Within BEEF-vdW, PbWS4 (P1) is found to have a volume of 24.6 Å³/atom.

Within SCAN, MgPtPdSi (Pmmm) is found to have a volume of 14.1 Å³/atom.

BaAu2AgZn2 (P-3m1) was studied in DFT-PBEsol, where its volume equals 21.3 Å³/atom.

Within SevenNet-0 (machine-learned potential), PNbO4 (I41/a) is found to have a volume of 9.9 Å³/atom.

Within rev-vdW-DF2, ordered Sn0.125Ge0.625Si0.25 (I-4) is found to have a volume of 24.5 Å³/atom.

Within HISS+SOC, Li3Ag2AuF6 (C2/m) is found to have a volume of 12.3 Å³/atom.

Ti2IrSi3 (P4/mmm) was studied in PET-OMat-S (machine-learned potential), where its volume equals 14.2 Å³/atom.

Within DFT-HSE06, YCd2AsO6 (R3) is found to have a volume of 12.0 Å³/atom.

Nb2Mo3 (R-3m) was studied in PET-OMAD-S (machine-learned potential), where its volume equals 16.1 Å³/atom.

CsMg4PAs2 (P4/mmm) (at 4.5 GPa) was studied in DFT-HSE06, where its volume equals 23.4 Å³/atom.

ZnCdSn2O6 (R3) was studied in r2SCAN+D3(BJ), where its volume equals 11.8 Å³/atom.

Cd3Mg4S6Se (R3m) was studied in PET-MAD-S 1.6 (machine-learned potential), where its volume equals 24.3 Å³/atom.

Sc2PdAg (Fm-3m) was studied in BEEF-vdW, where its volume equals 19.5 Å³/atom.

Within HISS, BaSnN2 (P4/nmm) is found to have a volume of 17.4 Å³/atom.

In the lab, unstrained CaTiF6 (R-3m) shows a volume of 16.99 Å³/atom (diffraction). Within DFT-r2SCAN, CaTiF6 (Fm-3m) (uniaxial strain ε = +2% along [110]) is found to have a volume of 17.5 Å³/atom.

Au2ZnSiS4 (Pmn21) (ε_biax = -3.6% in the (001) plane) was studied in DFT-PBEsol, where its volume equals 19.3 Å³/atom.

Within r2SCAN+rVV10, RbKIn2PbSn (Imm2) is found to have a volume of 34.5 Å³/atom.

Within DFT-PBEsol, ordered MgS0.5Te0.5 (P3m1) is found to have a volume of 27.5 Å³/atom.

Within optB86b-vdW+U, BaAuGe (P-6m2) is found to have a volume of 27.9 Å³/atom.

Within r2SCAN+SOC, SrRhGa6 (P4/mmm) is found to have a volume of 19.1 Å³/atom.

Within r2SCAN+D3(BJ)+SOC, Cu2TlAlS3Se (P1) is found to have a volume of 20.6 Å³/atom.

Within HSE12+SOC, In4NAs3 (Amm2) is found to have a volume of 24.5 Å³/atom.

Within DFT-PBEsol, Ir3Zn (Pmmm) is found to have a volume of 13.9 Å³/atom.

CdAl2 (Fm-3m) was studied in SOGGA, where its volume equals 20.5 Å³/atom.

Hf2CrIn (Cmmm) was studied in DFT-HSE06, where its volume equals 19.1 Å³/atom.

Within vdW-DF2, MoMn2Al (Fm-3m) (-4.5% biaxial strain in the (001) plane) is found to have a volume of 12.9 Å³/atom.

Within rVV10, PtTeI2 (P21/m) is found to have a volume of 33.1 Å³/atom.

Experimentally, CsO3Cl (R3m) has a volume of 19.67 Å³/atom (298 K, diffraction). CsO3Cl (R3m) was studied in DFT-r2SCAN, where its volume equals 19.4 Å³/atom.

Na4AuIBrCl (P2/m) (+0.8% uniaxial strain along [001]) was studied in DFT-r2SCAN, where its volume equals 27.2 Å³/atom.

ordered Cs0.5Rb0.5Br2 (C2/m) was studied in SG4, where its volume equals 44.0 Å³/atom.

3R-NbS2 (ε_biax = -1% in the (0001) plane) was studied in optB88-vdW, where its volume equals 19.5 Å³/atom.

Within AM05, CaMgRh2N2 (Fmmm) is found to have a volume of 14.3 Å³/atom.